Simulation summary

Task: estimate the r²SCAN result for Y9Al3S2O (space group P-3m1).
Answer: computed band gap 0.0 eV

Task: estimate the HISS+SOC result for the (11-20) face of iridium trifluoride (space group R-3c) (12.4 Å thick film) (remark: doubtful: it includes the strain energy of another functional's geometry).
Answer: surface energy 1.3 J/m2

Task: estimate the r²SCAN result for a (110)-cut slab of ScAuAg (thickness ≈ 7 Å, Pd substituted for the outermost Ag).
Answer: work function 3.9 eV

Task: estimate the r²SCAN result for a neutral vacancy on the O sublattice (VO) in Sc2ZrO (space group Cmmm) (calculated in a cell of 36 atoms).
Answer: density of states within about 0.4 eV of the Fermi level 0.864 states/eV per atom

Q: What does r²SCAN give for a neutral Zr-on-Zn antisite in Zr2PdZn2 (space group P4/mbm) (30-atom cell)?
A: The density of states within about 0.4 eV of the Fermi level is 0.649 states/eV per atom.

Q: What does PBEsol+DMFT give for a 2D slab of MnGeTe3 (space group R-3) (1L)?
A: The largest lasting moment of a d shell in the paramagnet is 3.958 μB and the largest instantaneous moment of a d shell is 4.060 μB.

Task: estimate the HSE result for an As atom occupying a Si lattice site (AsSi) in zircon-type ZrSiO4 (1 out of 6).
Answer: computed widest gap near the Fermi level 3.350 eV, computed gap between filled and empty levels 0.869 eV, net spin moment of the cell 0.999 μB and largest spin moment on one atom 0.205 μB
Measurements on undoped ZrSiO4 (I41/amd) find a band gap of 7.1 eV (estimate from synchrotron-excited luminescence spectra).

Q: What does GGA-PBEsol give for a Ta atom occupying an Y lattice site (TaY) in Y2C2Se (space group P-1) (1 out of 12)?
A: The lattice constant a is 3.897 Å, the lattice constant b is 6.632 Å, the lattice constant c is 7.079 Å, the mean distance from the doped site to its nearest neighbour is 1.998 Å and the change in volume per atom is -2.780 %.

Q: What does GGA-PBEsol give for Pt8Te (space group I4/mmm)?
A: The elastic constant C33 is 295.8 GPa, the elastic constant C44 is 77.31 GPa, the Poisson's ratio (Hill average) is 0.397, the longitudinal speed of sound in a polycrystal is 4.038 km/s, the transverse speed of sound in a polycrystal is 1.672 km/s and the elastic Debye temperature is 224.9 K.

Task: estimate the r²SCAN+D3(BJ) result for a 2D slab of Mo2S2SeTe (space group Cm) (2 ML).
Answer: computed band gap 0.8 eV

Q: What does TM give for a neutral vacancy on the In sublattice (VIn) in Co2Ni2InSb (space group P-6m2) (36-atom cell, μi = μi(pure element)) (remark: not the ground state; doubtful: it includes the strain energy of another functional's geometry)?
A: The formation energy is 0.1 eV.

Task: estimate the OFR2 result for YCoAl5 (space group P4/mmm) (remark: doubtful: it includes the strain energy of another functional's geometry).
Answer: formation energy -0.5 eV/atom

Q: What does SevenNet-0 (machine-learned potential) give for Cs2SrSn2Se4 (space group C2/m)?
A: The formation energy is -1.1 eV/atom.

Q: What does r²SCAN+SOC give for a neutral Ge-on-Pd antisite (site 1 of 3) in Ca2ScPd4Ge3 (space group P-4m2) (30-atom cell, from the pure elements) (remark: doubtful: it includes the strain energy of another functional's geometry)?
A: The formation energy is 1.1 eV.

Task: estimate the PET-OMat-S (machine-learned potential) result for Hf3ZrW4Ag4 (space group I4mm).
Answer: volume 18 Å³/atom

Task: estimate the r²SCAN result for the (110) face of ScAg8Zn2 (space group C2/m) (11.9 Å thick film).
Answer: surface energy 1.2 J/m2

Task: estimate the r²SCAN+SOC result for the (110) surface of MgHfZrPd (space group P4mm) (9.2 Å film).
Answer: density of states within about 0.2 eV of the Fermi level 0.764 states/eV per atom

Task: estimate the r²SCAN result for the (100) face of gallium tantalate (space group C2/m) (6.0 Å thick film).
Answer: ionization energy 4.8 eV

Q: What does HSE give for the (100) surface of La3Co (space group Pnma) (10.4 Å film)?
A: The computed band gap is 0.0 eV.
Experimentally, bulk La3Co (Pnma) has a band gap of 0 eV (a metal, no gap).

Task: estimate the PET-OMAD-S (machine-learned potential) result for ScTiP (space group P4/nmm).
Answer: volume 16 Å³/atom

Q: What does r²SCAN give for ScZr2Fe (space group P4mm)?
A: The density of states within about 0.4 eV of the Fermi level is 0.833 states/eV per atom.

Q: What does SCAN+rVV10 give for a neutral vacancy on the Mg sublattice (VMg) in Mg2Ga9Al (space group P4/mmm) (calculated in a cell of 24 atoms)?
A: The density of states within about 0.4 eV of the Fermi level is 0.358 states/eV per atom.

Task: estimate the r²SCAN result for a Si atom occupying a P lattice site (SiP) (site 2 of 2) in Nb2AsP (space group C2) (1 out of 9).
Answer: computed gap between filled and empty levels 0.000 eV

Task: estimate the vdW-DF3-opt2 result for In2ZrTe3 (space group C2/m).
Answer: formation energy -0.6 eV/atom